DFT results

Hf$_3$ScC$_4$ [Pm-3m, No. 221] by GGA-PBEsol => mean atomic volume 12 Å³/atom
FeF4 [C2/c], temperature: 300 by Boltzmann equation in r2SCAN+U (remark: without scattering by spins) => isotropically averaged lattice contribution to the thermal conductivity at 300 K (DFT+U, r2SCAN functional) 1.59 W/(m K), r2SCAN+U BTE phonon thermal conductivity κ$_{ph}$ in the direction of poorest heat conduction at 300 K 0.88 W/(m K), ratio of κ$_{ph}$ along the most conductive direction to that along the least conductive (300 K, Boltzmann equation, r²SCAN+U) 2.37
Y2MgZrS6 [P21/c] by r2SCAN+rVV10 => magnetic moment 0.0 Bohr magnetons per atom
HBO2 [C2] by r²SCAN => mean atomic volume 7 Å³/atom [measured: HBO2 (P21/c): volume 8.88 Å³/atom (diffraction)]
WRbCsO$_2$F$_4$ [Ama2, No. 40] by r²SCAN => B$_0$ 27 GPa
PtNi$_2$Fe [P4$_2$/mmc, No. 131] by r²SCAN => crystallographic density D$_x$ 12.49 g cm⁻³, energy relative to the most stable decomposition products 28 meV/atom, E$_{coh}$ per atom 5.13 eV/atom, N(E$_F$) 0.98 per eV per atom
Ga2Al4S9 [Cmc21] by r2SCAN with the gap of HSE06, with independent particles => k$_{film}$(193 nm) 1.41, real part of the film's complex refractive index at 193 nm 3.19
RhOs$_3$SrB$_4$ [I-4, No. 82], (001)-oriented surface by r²SCAN => surface energy σ 1.9 J m⁻²